YGa2N3 [Cmc21]
functional: HSE
calculated band-gap energy: 3.7 eV

cubic scandium nitride, (0 0 1)-oriented surface, 13.6 Å film
functional: GGA-PBEsol
workfunction: 3.6 eV

NbTa2C3 [#139]
functional: GGA-PBE
a: 3.163 Å
lattice parameter c: 13.46 Å
D_calc: 12.11 g/cm³
average nearest-neighbor distance: 2.222 Å
min. internuclear distance: 2.207 Å

α-cristobalite silica [#92], (0 0 1)-oriented surface, 5.3 Å film
functional: HSE06@PBE
calculated direct band gap: 5.313 eV
lab value: bulk SiO2 (P42/mnm): optical gap 8.75 eV (single crystal, 290 K, optical absorption threshold)

Al3CuPt [#156], (11-20)-oriented surface, 6.3 Å film
functional: GGA-PBEsol
workfunction: 4.7 eV

Pb3Mg3S5Se [#156], point defect Ga_{Pb} (site 3 of 3), 1 in 12
functional: PET-OMat-S (machine-learned potential)
substitutional energy: 0.6 eV

AlGa2N3 [#156], neutral point defect V_{Ga} (site 3 of 4), 36-atom cell, from the pure elements
functional: GGA-PBE
remark: doubtful
E_f: 7.1 eV

AlBN2 [P3m1], (11-20) surface, 8.6 Å film
functional: DFT-LDA
calculated band-gap energy: 2.7 eV